Calculated properties

At the PBE+D3(BJ) level, Bi2 Se1 Te1 (space group P3m1, No. 156) shows an elastic stiffness coefficient c44 of 34.24 GPa. According to SevenNet-0 (machine-learned potential), Ca1 Ge2 O6 Sr1 (space group P4/mmm, No. 123) has an elastic stiffness coefficient c44 of 121.5 GPa. According to EAM (force field), Al1 Cu2 Ti1 (space group P4mm, No. 99) (remark: doubtful: it relaxed to a cell whose proportions differ from the given one's by over 8%) has an elastic stiffness coefficient c44 of 57.21 GPa, a ν_VRH of 0.366, a polycrystalline longitudinal sound velocity of 4.586 km s⁻¹, a polycrystalline transverse sound velocity of 2.111 km s⁻¹ and an elastic-constant Debye temperature T_D of 289.1 K. According to MACE-MPA-0 (machine-learned potential), Ba3 P1 (space group P6₃/mcm, No. 193) has an elastic stiffness coefficient c44 of 1.31 GPa and a ν_VRH of 0.301. According to MACE-MPA-0 (machine-learned potential), O6 Pb1 Sr2 Ti1 (space group P4/mmm, No. 123) has an elastic stiffness coefficient c44 of 60.86 GPa. At the GFN1-xTB (tight binding) level, wurtzite GaP (space group P6₃mc, No. 186) shows an elastic stiffness coefficient c44 of 31.73 GPa, a ν_VRH of 0.265, a Vickers hardness (empirical model) of 5.829 GPa, a polycrystalline longitudinal sound velocity of 5.701 km s⁻¹, a polycrystalline transverse sound velocity of 3.225 km s⁻¹ and an elastic-constant Debye temperature T_D of 378.1 K. When GaP (F-43m) is measured, the Poisson's ratio is 0.31 (single crystal), the Knoop hardness is 9.5 GPa, the longitudinal speed of sound is 6.32 km/s (298 K) and the transverse speed of sound is 3.75 km/s. When GaP (zincblende, F-43m) is measured, the Debye temperature is 450 K. At the revPBE level, Mo (space group Im-3m) shows an elastic stiffness coefficient c44 of 101.5 GPa, a ν_VRH of 0.304, a polycrystalline longitudinal sound velocity of 6.500 km s⁻¹, a polycrystalline transverse sound velocity of 3.450 km s⁻¹ and an elastic-constant Debye temperature T_D of 455.6 K. In experiments on it, the C44 is 109.2 GPa (single crystal, 273 K), the Poisson's ratio is 0.3 (bcc, polycrystal, from sound speeds), the longitudinal speed of sound is 6.48 km/s, the transverse speed of sound is 3.4 km/s (293 K) and the Debye temperature is 450 K (bcc). According to Stillinger-Weber (force field), Hg4 Se1 Te3 (space group R3m, No. 160) has an elastic stiffness coefficient c44 of 13.72 GPa. According to SevenNet-0 (machine-learned potential), Sc3InGaN5 (space group R3m) has an elastic stiffness coefficient c44 of 66.16 GPa, a ν_VRH of 0.338, a polycrystalline longitudinal sound velocity of 6.997 km s⁻¹, a polycrystalline transverse sound velocity of 3.460 km s⁻¹ and an elastic-constant Debye temperature T_D of 514.3 K.